NiSeO3 (Pnma); r2SCAN; atomic volume 10.9 Å3/atom
KBaInP2 (Ima2); PBE; calculated E_gap 1.39 eV
ZrCuSiP (P4/nmm); r2SCAN; ρ 5.83 g cm⁻³; E_hull (compound itself excluded from the hull) 14 meV/atom; energy of cohesion 5.20 eV per atom; Fermi-level density of states 0.14 per eV per atom
BeFe2Se4 (I-4); r2SCAN+rVV10; atomic volume 21.6 Å3/atom
tetragonal BiOBr (P4/nmm); optB86b-vdW; formation energy per atom -1.24 eV per atom; vs measured: formation enthalpy = -297 kJ/mol
cubic Ir5V3Ti4Sc4 (P-43m, #215); PBE; total magnetic moment per atom 0.00 μB/atom
monoclinic Th2SrBaO6 (P2_1/m, #11), compare: mixture; PBE; DFT-PBE atomic volume 17.87 Å3/atom; ΔEf (PBE) -3.352 eV per atom
AgBi2VO6 (P21); r2SCAN; total magnetic moment per atom 0.00 μB/atom
Zr5ZnGa2 (I4/mcm); r2SCAN; total magnetic moment per atom 0.35 μB/atom
tetragonal BiSrCs (P4/nmm, #129); r2SCAN+rVV10; atomic volume 49.1 Å3/atom
rhombohedral IrMg3O6 (R3, #146); r2SCAN; formation energy per atom -2.07 eV per atom
tetragonal AgNaO (I4/mmm, #139); PBE; formation energy per atom -0.81 eV per atom
cubic perovskite MnCsCl3; r2SCAN+U+rVV10; ρ 3.70 g cm⁻³; E_hull (compound itself excluded from the hull) -18 meV/atom; vs measured: MnCsCl3 (MnCsCl3 I (rhombohedral, 9-layer), R-3m): density = 3.48 g/cm³ (immersion)
tetragonal GeSi2O6 (I-42d, #122); HSE06; calculated E_gap 7.03 eV
rhombohedral TaOF3 (R3m, #160); r2SCAN+rVV10; total magnetic moment per atom 0.00 μB/atom
BaZn2As2 (P-3m1); PBE; atomic volume 24.6 Å3/atom; vs measured: BaZn2As2 (Pnma): volume = 23.19 Å³/atom (diffraction)
monoclinic Te11Cl2 (C2, #5), scheme: MBD, parts: molecules; PBE+MBD; average atomic volume from MBD-corrected PBE 33.34 Å3/atom
tetragonal Tc2Nb2Ba3O12 (P4/mmm, #123); r2SCAN; formation energy per atom -2.72 eV per atom
rhombohedral La2AsTe (R-3m, #166), nonmagnetic calculation; r2SCAN; atomic volume 31.9 Å3/atom
rhombohedral Tl3AsS3 (R3m, #160); r2SCAN with spin-orbit coupling; r²SCAN-calculated overall uniaxial share of spin polarisation at the conduction band edge 50 %; valley splitting energy at the top of the valence band with the r2SCAN meta-GGA 0.000 meV
monoclinic NbTaK2Se6 (Cm, #8); r2SCAN+rVV10; atomic volume 27.2 Å3/atom
cubic BiLi2K (Fm-3m, #225); r2SCAN+rVV10; formation energy per atom -0.56 eV per atom
trigonal In2Nb2Ti5B10 (P3m1, #156); PBE; total magnetic moment per atom 0.00 μB/atom
RhF6 (R-3); r2SCAN; ρ 3.70 g cm⁻³; E_hull (compound itself excluded from the hull) -105 meV/atom; energy of cohesion 2.96 eV per atom; vs measured: RhF6 (phase not stated): density = 3.1 g/cm³